Simulation summary

[r2SCAN] Ti6C2O (C2/m, monoclinic): volume = 12.8 Å³ per atom
[r2SCAN] Mg4AuHg (Pmc21): volume = 19.9 Å³ per atom
[r2SCAN+rVV10] bismuth zirconium oxide BiZr2O2 (I4/mmm, tetragonal): volume = 16.1 Å³ per atom
[r2SCAN+D4] ordered Bi2Te2.5S0.5 (Cm, monoclinic): volume = 34.0 Å³ per atom
[vdW-DF-cx] SbTe2S6 (C2/m, monoclinic): volume = 23.9 Å³ per atom
[r2SCAN] Al4CON2 (Pmn2_1, orthorhombic): volume = 10.7 Å³ per atom
[HSE06] Ca2ZnSe2S (Cmc21): volume = 27.9 Å³ per atom
[r2SCAN] AlB2-type MnB2: volume = 7.9 Å³ per atom; vs expt.: volume 7.93 Å³/atom (diffraction)
[r2SCAN] praseodymium aluminum germanide PrAlGe (I4_1md, tetragonal): volume = 22.7 Å³ per atom; vs expt.: volume 22.07 Å³/atom (diffraction)
[r2SCAN] titanium selenide TiSe (Pnma, orthorhombic): volume = 17.6 Å³ per atom; vs expt.: volume 17.56 Å³/atom (diffraction)
[r2SCAN] Pd-Cu compound Pd7Cu (Fm-3m, cubic): volume = 14.6 Å³ per atom
[r2SCAN] hafnium tin oxide HfSnO4 (Cmmm, orthorhombic): volume = 12.3 Å³ per atom
[HSE06] zinc aluminum selenide Zn3Al2Se6 (R3, rhombohedral): volume = 24.3 Å³ per atom
[HSEsol] ordered Mg0.8Zn0.2Se (Cmc2_1, orthorhombic): volume = 25.1 Å³ per atom
[r2SCAN+rVV10] potassium indium oxide KInO (C2/m, monoclinic): volume = 22.2 Å³ per atom
[r2SCAN+U] NiSO4 (Cmcm): volume = 10.7 Å³ per atom; vs expt.: volume 10.68 Å³/atom (diffraction)
[r2SCAN+rVV10] LiSrB3S6 (Cc, monoclinic): volume = 20.5 Å³ per atom; vs expt.: volume 20.75 Å³/atom (diffraction)
[r2SCAN] Mg3Al2Si3O12 (Ia-3d): volume = 9.4 Å³ per atom; vs expt.: volume 9.36 Å³/atom (100 K, diffraction)
[HSE06] K2AlHF4 (P4/mmm, tetragonal): volume = 16.1 Å³ per atom
[HSE06] silver tin fluoride AgSnF6 (P-1, triclinic): volume = 16.3 Å³ per atom; vs expt.: volume 14.73 Å³/atom (diffraction)
[r2SCAN+rVV10] Sc3GaC (Pm-3m): volume = 17.7 Å³ per atom
[r2SCAN] Gd-Fe-Ga compound GdFe4Ga8 (I4/mmm, tetragonal): volume = 14.9 Å³ per atom
[r2SCAN] BaSr2(PO4)2 (R3m, rhombohedral): volume = 13.6 Å³ per atom
[r2SCAN] Tb(SH)S (P2_1/m, monoclinic): volume = 19.3 Å³ per atom